* orthorhombic MgSiN2 (space group Pna21): TM theoretical widest gap in the density of states around EF 4.156 eV, theoretical energy of the lowest unoccupied state relative to the highest occupied state 4.156 eV; vs measured: band gap = 5.6 eV (wurtzite-type superstructure, orthorhombic, powder, X-ray absorption and emission spectroscopy)